{"formula": "Ba₃BP₃O₁₂", "sg": "#73", "xc": "DFT-r2SCAN", "V/N [Å^3/atom]": 14.9, "observed": "volume 14.84 Å³/atom (diffraction)"}
{"formula": "InZnAgSe₃", "sg": "#122", "xc": "r²SCAN+rVV10", "V/N [Å^3/atom]": 25.7}
{"formula": "Zn₂HgSe₂S", "sg": "#36", "xc": "r²SCAN+rVV10", "V/N [Å^3/atom]": 23.3}
{"formula": "LaNi3B", "sg": "Imma", "xc": "DFT-r2SCAN", "V/N [Å^3/atom]": 14.3}
{"formula": "indium vanadate", "sg": "#2", "case": "NM calculation", "xc": "r²SCAN+rVV10", "V/N [Å^3/atom]": 10.9, "observed": "InVO4 (Cmcm): volume 13.53 Å³/atom (diffraction)"}
{"formula": "Bi₂Pb₂Te₅", "sg": "#164", "xc": "r²SCAN+rVV10", "V/N [Å^3/atom]": 34.6}
{"formula": "Al₂SiTe", "sg": "#33", "xc": "DFT-r2SCAN", "V/N [Å^3/atom]": 26.4}
{"formula": "Al₆Fe₁₀B", "sg": "#162", "xc": "DFT-r2SCAN", "V/N [Å^3/atom]": 12.2}
{"formula": "Hf₃AuCa₂₄O₃₂", "sg": "#123", "xc": "DFT-r2SCAN", "V/N [Å^3/atom]": 14.4}
{"formula": "Sr₃CaGa₈Se₁₆O₄₈", "sg": "#1", "xc": "DFT-HSE06", "V/N [Å^3/atom]": 13.8}
{"formula": "Cd15MnO16", "sg": "Im-3m", "xc": "DFT-HSE06", "V/N [Å^3/atom]": 12.9}
{"formula": "AlPd₂Sr", "sg": "#62", "xc": "DFT-r2SCAN", "V/N [Å^3/atom]": 20.3}